DFT results

At the rVV10 level, C5H6N2S5 (No. 2) shows a Voigt–Reuss–Hill shear modulus of 6.21 GPa, a Hill-averaged Young's modulus of 16.19 GPa and a Poisson's ratio (Voigt–Reuss–Hill average) of 0.304.

At the MACE-MPA-0 (machine-learned potential) level, RhPdBaGe2 (No. 22) (F222 configuration) shows a Voigt–Reuss–Hill shear modulus of 24.50 GPa, a Hill-averaged Young's modulus of 64.66 GPa, a highest Gamma-point phonon wavenumber of the calculated cell of 217.7 cm-1, a Poisson's ratio (Voigt–Reuss–Hill average) of 0.320, a longitudinal wave velocity of the polycrystalline aggregate of 3.565 km s⁻¹ and a transverse wave speed cT in a polycrystalline solid of 1.836 km s⁻¹.

At the PET-OMat-S (machine-learned potential) level, PtTiGe (No. 215) shows a Voigt–Reuss–Hill shear modulus of 41.37 GPa, a Hill-averaged Young's modulus of 112.1 GPa, a highest Gamma-point phonon wavenumber of the calculated cell of 341.6 cm-1, an energy per atom referenced to the F-43m atomic arrangement of 245.8 meV atom⁻¹, a Poisson's ratio (Voigt–Reuss–Hill average) of 0.355 and a longitudinal wave velocity of the polycrystalline aggregate of 4.452 km s⁻¹.

According to PET-OMat-S (machine-learned potential), ZnSn4Te5 (No. 139) has a Voigt–Reuss–Hill shear modulus of 19.57 GPa, a Hill-averaged Young's modulus of 50.07 GPa, an elastic stiffness c11 of 59.11 GPa, an elastic stiffness c12 of 34.55 GPa, an elastic stiffness c13 of 15.05 GPa and an elastic stiffness c33 of 93.44 GPa.

According to MACE-MPA-0 (machine-learned potential), ScNdOS2 (No. 129) has a Voigt–Reuss–Hill shear modulus of 40.17 GPa, a Hill-averaged Young's modulus of 103.1 GPa, an elastic stiffness c11 of 145.2 GPa, an elastic stiffness c12 of 47.89 GPa, an elastic stiffness c13 of 46.74 GPa and an elastic stiffness c33 of 142.9 GPa.

At the PET-OMAD-S (machine-learned potential) level, BiYC3N6 (No. 8) shows a Voigt–Reuss–Hill shear modulus of 37.86 GPa, a Hill-averaged Young's modulus of 100.3 GPa, a Poisson's ratio (Voigt–Reuss–Hill average) of 0.325, a longitudinal wave velocity of the polycrystalline aggregate of 5.511 km s⁻¹, a transverse wave speed cT in a polycrystalline solid of 2.808 km s⁻¹ and a Debye temperature (elastic) of 397.0 K.

According to MACE-MPA-0 (machine-learned potential), Ga4ScY3O12 (No. 6) (with the lattice vectors of Y3ScAl4O12) has a Voigt–Reuss–Hill shear modulus of 97.10 GPa, a Hill-averaged Young's modulus of 259.2 GPa, a Poisson's ratio (Voigt–Reuss–Hill average) of 0.335, a longitudinal wave velocity of the polycrystalline aggregate of 7.858 km s⁻¹, a transverse wave speed cT in a polycrystalline solid of 3.918 km s⁻¹ and a Debye temperature (elastic) of 602.1 K.

According to SevenNet-0+D3(BJ) (machine-learned potential), C28H26Sn2 (No. 2) has a Voigt–Reuss–Hill shear modulus of 3.38 GPa, a Hill-averaged Young's modulus of 9.08 GPa and a Poisson's ratio (Voigt–Reuss–Hill average) of 0.343.

At the MACE-MPA-0 (machine-learned potential) level, CoTi3Hf3SeS (No. 174) shows a Voigt–Reuss–Hill shear modulus of 55.82 GPa, a Hill-averaged Young's modulus of 147.6 GPa, an elastic stiffness c11 of 196.4 GPa, an elastic stiffness c12 of 94.33 GPa, an elastic stiffness c13 of 114.1 GPa and an elastic stiffness c33 of 213.1 GPa.

At the SevenNet-l3i5 (machine-learned potential) level, V3Zr (No. 129) shows a Voigt–Reuss–Hill shear modulus of 25.75 GPa, a Hill-averaged Young's modulus of 72.85 GPa, an elastic stiffness c11 of 212.1 GPa, an elastic stiffness c12 of 117.5 GPa, an elastic stiffness c13 of 114.9 GPa and an elastic stiffness c33 of 172.3 GPa.

At the PET-OMat-S (machine-learned potential) level, MoPtCo6 (P4/mmm) shows a Voigt–Reuss–Hill shear modulus of 108.0 GPa, a Hill-averaged Young's modulus of 265.6 GPa, an elastic stiffness c11 of 250.9 GPa, an elastic stiffness c12 of 126.9 GPa, an elastic stiffness c13 of 120.6 GPa and an elastic stiffness c33 of 239.8 GPa.

At the PET-OMat-S (machine-learned potential) level, ordered Mo0.5W0.5Ir2Al (No. 123) shows a Voigt–Reuss–Hill shear modulus of 155.0 GPa, a Hill-averaged Young's modulus of 389.4 GPa, an elastic stiffness c11 of 441.1 GPa, an elastic stiffness c12 of 185.7 GPa, an elastic stiffness c13 of 188.9 GPa and an elastic stiffness c33 of 389.0 GPa.

At the SevenNet-0 (machine-learned potential) level, Cd2Cu2Ba2S5 (No. 12) shows a Voigt–Reuss–Hill shear modulus of 17.08 GPa, a Hill-averaged Young's modulus of 44.59 GPa, a Poisson's ratio (Voigt–Reuss–Hill average) of 0.306, a longitudinal wave velocity of the polycrystalline aggregate of 3.489 km s⁻¹, a transverse wave speed cT in a polycrystalline solid of 1.846 km s⁻¹ and a Debye temperature (elastic) of 213.8 K.

According to SevenNet-0 (machine-learned potential), HgSbP (No. 160) (remark: doubtful: it relaxed to a cell whose proportions differ from the given one's by over 8%) has a Voigt–Reuss–Hill shear modulus of 5.76 GPa, a Hill-averaged Young's modulus of 15.56 GPa, an elastic stiffness c11 of 52.12 GPa, an elastic stiffness c12 of 25.36 GPa, an elastic stiffness c13 of 9.74 GPa and an elastic stiffness c33 of 11.98 GPa.

At the MACE-MPA-0 (machine-learned potential) level, Cu3V (No. 221) shows a Voigt–Reuss–Hill shear modulus of 43.02 GPa, a Hill-averaged Young's modulus of 115.6 GPa, an elastic stiffness c11 of 142.8 GPa, an elastic stiffness c12 of 113.9 GPa, an elastic stiffness c44 of 85.77 GPa and a Poisson's ratio (Voigt–Reuss–Hill average) of 0.344.

According to SevenNet-0 (machine-learned potential), CuBa2Cl6 (No. 139) has a Voigt–Reuss–Hill shear modulus of 8.07 GPa, a Hill-averaged Young's modulus of 22.37 GPa, an elastic stiffness c11 of 56.25 GPa, an elastic stiffness c12 of 26.94 GPa, an elastic stiffness c13 of 24.70 GPa and an elastic stiffness c33 of 37.14 GPa.

According to PET-OMat-S (machine-learned potential), Pd3Fe7 (C2/m) has a Voigt–Reuss–Hill shear modulus of 37.78 GPa, a Hill-averaged Young's modulus of 103.1 GPa, a Poisson's ratio (Voigt–Reuss–Hill average) of 0.364, a longitudinal wave velocity of the polycrystalline aggregate of 4.435 km s⁻¹, a transverse wave speed cT in a polycrystalline solid of 2.049 km s⁻¹ and a Debye temperature (elastic) of 291.5 K. As measured, Pd3Fe7 (alloy, Fm-3m) has a Young's modulus of 72 GPa (295 K, vibrating reed).

At the PET-MAD-S 1.6 (machine-learned potential) level, LiK2Sb (No. 63) shows a Voigt–Reuss–Hill shear modulus of 6.09 GPa, a Hill-averaged Young's modulus of 16.07 GPa, a Poisson's ratio (Voigt–Reuss–Hill average) of 0.320, a longitudinal wave velocity of the polycrystalline aggregate of 3.094 km s⁻¹, a transverse wave speed cT in a polycrystalline solid of 1.590 km s⁻¹ and a Debye temperature (elastic) of 161.1 K.

According to PET-OMat-S (machine-learned potential), Zn5MgS4Te2 (No. 146) has a Voigt–Reuss–Hill shear modulus of 24.16 GPa, a Hill-averaged Young's modulus of 63.19 GPa, an elastic stiffness c11 of 90.81 GPa, an elastic stiffness c12 of 41.56 GPa, an elastic stiffness c13 of 30.95 GPa and an elastic stiffness c33 of 104.4 GPa.

According to PET-OMat-S (machine-learned potential), NiMgAs (F-43m) (on the lattice of NiZnAs) has a Voigt–Reuss–Hill shear modulus of 49.35 GPa, a Hill-averaged Young's modulus of 130.0 GPa, an elastic stiffness c11 of 177.4 GPa, an elastic stiffness c12 of 88.76 GPa, an elastic stiffness c44 of 53.02 GPa and a Poisson's ratio (Voigt–Reuss–Hill average) of 0.317.

At the PBEsol level, Sc3YO6 (No. 148) shows a Voigt–Reuss–Hill shear modulus of 77.57 GPa, a Hill-averaged Young's modulus of 197.3 GPa, an elastic stiffness c11 of 311.7 GPa, an elastic stiffness c12 of 122.0 GPa and an elastic stiffness c13 of 70.48 GPa.

At the SevenNet-l3i5+D3(BJ) (machine-learned potential) level, RuBeSi (No. 107) shows a Voigt–Reuss–Hill shear modulus of 80.52 GPa, a Hill-averaged Young's modulus of 218.0 GPa, an elastic stiffness c11 of 327.2 GPa, an elastic stiffness c12 of 196.8 GPa, an elastic stiffness c13 of 188.5 GPa and an elastic stiffness c33 of 453.2 GPa.

According to MACE-MPA-0 (machine-learned potential), CdCu2SiS2Se2 (No. 42) has a Voigt–Reuss–Hill shear modulus of 22.73 GPa, a Hill-averaged Young's modulus of 60.79 GPa, a Poisson's ratio (Voigt–Reuss–Hill average) of 0.337, a longitudinal wave velocity of the polycrystalline aggregate of 4.413 km s⁻¹, a transverse wave speed cT in a polycrystalline solid of 2.187 km s⁻¹ and a Debye temperature (elastic) of 263.3 K.

At the SevenNet-l3i5 (machine-learned potential) level, MoLi2O4 (No. 227) shows a Voigt–Reuss–Hill shear modulus of 31.12 GPa, a Hill-averaged Young's modulus of 81.65 GPa, an elastic stiffness c11 of 100.4 GPa, an elastic stiffness c12 of 58.20 GPa, an elastic stiffness c44 of 40.39 GPa and a Poisson's ratio (Voigt–Reuss–Hill average) of 0.312.

At the PET-OMat-S (machine-learned potential) level, CuMoO4 (C2/c) shows a Voigt–Reuss–Hill shear modulus of 37.28 GPa, a Hill-averaged Young's modulus of 94.40 GPa, a Poisson's ratio (Voigt–Reuss–Hill average) of 0.266, a longitudinal wave velocity of the polycrystalline aggregate of 4.818 km s⁻¹, a transverse wave speed cT in a polycrystalline solid of 2.720 km s⁻¹ and a Debye temperature (elastic) of 390.5 K.

According to SevenNet-0 (machine-learned potential), LuNdO2 (R-3m) has a Voigt–Reuss–Hill shear modulus of 53.23 GPa, a Hill-averaged Young's modulus of 138.0 GPa, an elastic stiffness c11 of 199.5 GPa, an elastic stiffness c12 of 107.5 GPa, an elastic stiffness c13 of 63.87 GPa and an elastic stiffness c33 of 164.2 GPa.

At the r2SCAN level, InGa3AsBi3 (Amm2) shows a Voigt–Reuss–Hill shear modulus of 22.07 GPa, a Hill-averaged Young's modulus of 56.99 GPa, a Poisson's ratio (Voigt–Reuss–Hill average) of 0.291, a longitudinal wave velocity of the polycrystalline aggregate of 3.305 km s⁻¹, a transverse wave speed cT in a polycrystalline solid of 1.795 km s⁻¹ and a Debye temperature (elastic) of 189.6 K.

According to r2SCAN, NbCuAl (Imma) (on the lattice of ZrCuAl) has a Voigt–Reuss–Hill shear modulus of 75.66 GPa, a Hill-averaged Young's modulus of 181.3 GPa, a Poisson's ratio (Voigt–Reuss–Hill average) of 0.198, a longitudinal wave velocity of the polycrystalline aggregate of 5.672 km s⁻¹, a transverse wave speed cT in a polycrystalline solid of 3.479 km s⁻¹ and a Debye temperature (elastic) of 451.4 K.

According to PET-OMat-S (machine-learned potential), Sn4MgSr3Ba4 (No. 6) has a Voigt–Reuss–Hill shear modulus of 15.49 GPa, a Hill-averaged Young's modulus of 38.15 GPa, a Poisson's ratio (Voigt–Reuss–Hill average) of 0.231, a longitudinal wave velocity of the polycrystalline aggregate of 3.117 km s⁻¹, a transverse wave speed cT in a polycrystalline solid of 1.843 km s⁻¹ and a Debye temperature (elastic) of 178.1 K.

At the PBEsol level, Hg3S2Te (No. 186) shows a Voigt–Reuss–Hill shear modulus of 12.91 GPa, a Hill-averaged Young's modulus of 35.69 GPa, an elastic stiffness c11 of 68.13 GPa, an elastic stiffness c12 of 44.27 GPa, an elastic stiffness c13 of 37.10 GPa and an elastic stiffness c33 of 83.75 GPa.

At the MACE-MPA-0 (machine-learned potential) level, Pt12Fe3Mn (No. 229) (remark: not the ground state) shows a Voigt–Reuss–Hill shear modulus of 95.25 GPa, a Hill-averaged Young's modulus of 252.8 GPa, an elastic stiffness c11 of 339.2 GPa, an elastic stiffness c12 of 196.2 GPa, an elastic stiffness c44 of 115.4 GPa and a Poisson's ratio (Voigt–Reuss–Hill average) of 0.327.

At the MEAM (force field) level, Ni8Co4Fe (No. 12) shows a Voigt–Reuss–Hill shear modulus of 88.79 GPa, a Hill-averaged Young's modulus of 231.7 GPa, a Poisson's ratio (Voigt–Reuss–Hill average) of 0.304, a longitudinal wave velocity of the polycrystalline aggregate of 6.002 km s⁻¹, a transverse wave speed cT in a polycrystalline solid of 3.182 km s⁻¹ and a Debye temperature (elastic) of 474.8 K.